Nb4N5 (I4/m), -3% biaxial strain in the (100) plane; PET-MAD-S 1.6 (machine-learned potential); mean atomic volume: 10.8 Å^3/atom; vs observed: unstrained Nb4N5 (I4/m): volume = 11.28 Å³/atom (diffraction)